Crystal; Symmetry; Case; Method; Remark; Result; experiment
orthorhombic Ba₂SnO₄; Pbam; lattice fixed to that of Ba₂PtO₄; HSE12; -; wavenumber of the lowest-lying optical phonon at the Brillouin zone centre (negative if imaginary) 68.10 cm-1; -
tetragonal Bi₂O₂Se; I4/mmm; -; DFT (PBEsol); -; wavenumber of the lowest-lying optical phonon at the Brillouin zone centre (negative if imaginary) 55.53 cm-1; -
trigonal SnI₂; P3m1; +3.38% [0001]/[1-100] shear strain; r²SCAN+rVV10; -; wavenumber of the lowest-lying optical phonon at the Brillouin zone centre (negative if imaginary) 11.95 cm-1; -
Na4BaSb2; R-3m; -; DFT (PBEsol); -; wavenumber of the lowest-lying optical phonon at the Brillouin zone centre (negative if imaginary) 58.49 cm-1; -
tetragonal ZrZnSn₂; P4/mmm; lattice fixed to that of ZrZnAl₂; DFT (r2SCAN); -; wavenumber of the lowest-lying optical phonon at the Brillouin zone centre (negative if imaginary) 124.7 cm-1; -
Zr2Al; I4/mcm; +1.5% uniaxial strain along [100]; DFT (r2SCAN); -; wavenumber of the lowest-lying optical phonon at the Brillouin zone centre (negative if imaginary) 96.24 cm-1; -
orthorhombic TaVSn; Imma; -; hybrid DFT (HSE06); -; wavenumber of the lowest-lying optical phonon at the Brillouin zone centre (negative if imaginary) 63.62 cm-1; -
orthorhombic MgCuAl; Cmcm; -; GAM; doubtful: it relaxed to a cell whose proportions differ from the given one's by over 8%; wavenumber of the lowest-lying optical phonon at the Brillouin zone centre (negative if imaginary) 78.02 cm-1; -
Mg2Cd5S7; R3m; -; DFT (PBEsol); -; "wavenumber of the lowest-lying optical phonon at the Brillouin zone centre (negative if imaginary) 23.06 cm-1; one-third of the trace of the high-frequency dielectric tensor 5.608; orientationally averaged refractive index in the long-wavelength limit 2.368"; -
In2BP3; I-4m2; -3% uniaxial strain along [001]; DFT (PBEsol); -; "wavenumber of the lowest-lying optical phonon at the Brillouin zone centre (negative if imaginary) 50.25 cm-1; average κ_L at 300 K 10.13 W/(m·K); phonon thermal conductivity κ_ph in the plane normal to c at 300 K 11.45 W/(m·K); mean phonon thermal conductivity κ_ph at 300 K, excluding phonon-isotope scattering 10.17 W/(m·K)"; -
orthorhombic Nb₂W₂C₃; Imm2; -; PET-OMat-S (machine-learned potential); -; wavenumber of the lowest-lying optical phonon at the Brillouin zone centre (negative if imaginary) 85.79 cm-1; -
rhombohedral BeHg₃S₂Te₂; R3m; lattice fixed to that of BeCd₃S₂Te₂; DFT (PBEsol); -; wavenumber of the lowest-lying optical phonon at the Brillouin zone centre (negative if imaginary) 12.16 cm-1; -
trigonal CsGaSbH; P3m1; -; DFT (PBEsol); -; wavenumber of the lowest-lying optical phonon at the Brillouin zone centre (negative if imaginary) 62.54 cm-1; -
K2NiF4-type Sr₂TiO₄; -; ε_biax = +0.5% in the (110) plane; PET-OMAD-S (machine-learned potential); -; "wavenumber of the lowest-lying optical phonon at the Brillouin zone centre (negative if imaginary) 110.2 cm-1; average κ_L at 300 K 4.851 W/(m·K); phonon thermal conductivity κ_ph in the plane normal to c at 300 K 5.566 W/(m·K); κ_ph ∥ c at 300 K 3.421 W/(m·K); mean phonon thermal conductivity κ_ph at 300 K, excluding phonon-isotope scattering 4.864 W/(m·K)"; Sr2TiO4 (I4/mmm): thermal conductivity = 2.9 W/(m K) (film, 200 nm, along c, 295 K, time-domain thermoreflectance)
triclinic Sr₄AsP₁₁; P1; -; PET-OMat-S (machine-learned potential); -; wavenumber of the lowest-lying optical phonon at the Brillouin zone centre (negative if imaginary) 34.09 cm-1; -
Pb3GeO; Imma; -; MACE-MPA-0 (machine-learned potential); -; wavenumber of the lowest-lying optical phonon at the Brillouin zone centre (negative if imaginary) -113.7 cm-1; -
Ag2ZnSiO4; Pc; +3% biaxial strain in the (001) plane; PET-MAD-S 1.6 (machine-learned potential); -; wavenumber of the lowest-lying optical phonon at the Brillouin zone centre (negative if imaginary) 40.92 cm-1; -
SrAg5; P6/mmm; +3% biaxial strain in the (11-20) plane; DFT (r2SCAN); -; wavenumber of the lowest-lying optical phonon at the Brillouin zone centre (negative if imaginary) 41.76 cm-1; -
cubic HfPtNiGa; F-43m; -; DFT (PBEsol); -; wavenumber of the lowest-lying optical phonon at the Brillouin zone centre (negative if imaginary) 62.59 cm-1; -
orthorhombic WPdPt; Cmcm; -; DFT (PBEsol); -; wavenumber of the lowest-lying optical phonon at the Brillouin zone centre (negative if imaginary) 84.25 cm-1; -
GaSb-I; -; +2.4% [001]/[110] shear strain; DFT (PBEsol); -; "wavenumber of the lowest-lying optical phonon at the Brillouin zone centre (negative if imaginary) 217.6 cm-1; average κ_L at 300 K 31.30 W/(m·K); mean phonon thermal conductivity κ_ph at 300 K, excluding phonon-isotope scattering 32.11 W/(m·K)"; unstrained GaSb (F-43m): thermal conductivity = 32 W/(m K)
γ-Si3N4; Fd-3m; +1.5% uniaxial strain along [111]; DFT (r2SCAN); -; "wavenumber of the lowest-lying optical phonon at the Brillouin zone centre (negative if imaginary) 311.3 cm-1; average κ_L at 300 K 103.0 W/(m·K); phonon thermal conductivity κ_ph in the plane normal to c at 300 K 102.8 W/(m·K); κ_ph ∥ c at 300 K 103.4 W/(m·K); mean phonon thermal conductivity κ_ph at 300 K, excluding phonon-isotope scattering 105.8 W/(m·K)"; "unstrained Si3N4 (P63/m): thermal conductivity = 69 W/(m K) (in the basal plane, 300 K); unstrained Si3N4 (β, P63/m): thermal conductivity = 30 W/(m K) (ceramic, 298 K, hot-pressed), thermal conductivity = 180 W/(m K) (single crystal, along c, single grain within a sintered ceramic, thermoreflectance microscopy)"
orthorhombic WSnO₄; Pnna; ε_biax = +1% in the (001) plane; hybrid DFT (HSE06); -; wavenumber of the lowest-lying optical phonon at the Brillouin zone centre (negative if imaginary) -37.61 cm-1; -
tetragonal HfAlSe; P4/nmm; -; optPBE-vdW; -; wavenumber of the lowest-lying optical phonon at the Brillouin zone centre (negative if imaginary) 79.71 cm-1; -
2H-WS2; P63/mmc; at 4 GPa; r²SCAN+D3(BJ); -; "wavenumber of the lowest-lying optical phonon at the Brillouin zone centre (negative if imaginary) 36.73 cm-1; average κ_L at 300 K 141.0 W/(m·K); phonon thermal conductivity κ_ph in the plane normal to c at 300 K 206.0 W/(m·K); κ_ph ∥ c at 300 K 11.01 W/(m·K); mean phonon thermal conductivity κ_ph at 300 K, excluding phonon-isotope scattering 202.0 W/(m·K)"; WS2 (P63/mmc) at ambient pressure: thermal conductivity = 53 W/(m K) (bilayer), thermal conductivity = 124 W/(m K) (in the basal plane, 295 K), thermal conductivity = 1.7 W/(m K) (along c, 295 K)
tetragonal ScAuAg; I4mm; uniaxial [110] strain of -1%; DFT (PBEsol); -; wavenumber of the lowest-lying optical phonon at the Brillouin zone centre (negative if imaginary) 113.5 cm-1; -
trigonal Zn₂Al₂Se₅; P-3m1; -; HSE06+D3; -; wavenumber of the lowest-lying optical phonon at the Brillouin zone centre (negative if imaginary) -62.71 cm-1; -
orthorhombic LaCo₃Pd₂; Cmmm; uniaxial [010] strain of -2%; MACE-MPA-0 (machine-learned potential); -; wavenumber of the lowest-lying optical phonon at the Brillouin zone centre (negative if imaginary) 76.84 cm-1; -
Cs3Au2I; Immm; -3% uniaxial strain along [001], other dimensions held; DFT (PBEsol); -; wavenumber of the lowest-lying optical phonon at the Brillouin zone centre (negative if imaginary) 23.24 cm-1; -
trigonal Pd₂Tl₃; P-3m1; -; hybrid DFT (HSE06); -; wavenumber of the lowest-lying optical phonon at the Brillouin zone centre (negative if imaginary) 59.02 cm-1; -
cubic Cs₂RbPF₆; Fm-3m; -; DFT (PBEsol); -; "wavenumber of the lowest-lying optical phonon at the Brillouin zone centre (negative if imaginary) -156.1 cm-1; one-third of the trace of the high-frequency dielectric tensor 2.589; orientationally averaged refractive index in the long-wavelength limit 1.609; birefringence (n_e − n_o) 0.000"; -
cubic AlPd₃; Pm-3m; -; HISS; -; wavenumber of the lowest-lying optical phonon at the Brillouin zone centre (negative if imaginary) 120.2 cm-1; -